Simulation summary

K2TlCuBr5 in Cmc21 | r²SCAN+U+rVV10 | atomic volume: 30.1 Å3/atom
Y2Rh2Al in C2/c | DFT-r2SCAN | atomic volume: 20.2 Å3/atom
Rb2PuTa2O7 in I4/mmm | DFT-r2SCAN | atomic volume: 15.0 Å3/atom
K2CdNpSe4 in P2/m | r²SCAN+rVV10 | atomic volume: 28.3 Å3/atom
Sc5Mg2Co2Pd in P4/mbm | DFT-r2SCAN | atomic volume: 19.5 Å3/atom
LiMn2I6 in P-31m | r²SCAN+U+rVV10 | atomic volume: 32.8 Å3/atom
RbPSe3 in P3121 | r²SCAN+rVV10 | atomic volume: 29.7 Å3/atom [experiment: volume 29.22 Å³/atom (100 K, diffraction)]
EuGaSnH in P3m1 | DFT-r2SCAN | atomic volume: 20.9 Å3/atom
MoRh2Pd in Pmmn | DFT-r2SCAN | atomic volume: 14.3 Å3/atom
La2CoCu3Ge4 in P-4m2 | DFT-r2SCAN | atomic volume: 18.0 Å3/atom
ScHf2Ga2 in P4/mbm | DFT-r2SCAN | atomic volume: 19.4 Å3/atom
Nb3WB4 in Pm | DFT-r2SCAN | atomic volume: 11.1 Å3/atom
Sr2CuAu3Zn4 in P-4m2 | DFT-r2SCAN | atomic volume: 20.7 Å3/atom
WRu2Zn in Fm-3m | DFT-r2SCAN | atomic volume: 14.0 Å3/atom
ScZrCu in Fmmm | DFT-r2SCAN | atomic volume: 19.1 Å3/atom
EuNiGeSi in Cmcm | DFT-r2SCAN | atomic volume: 17.8 Å3/atom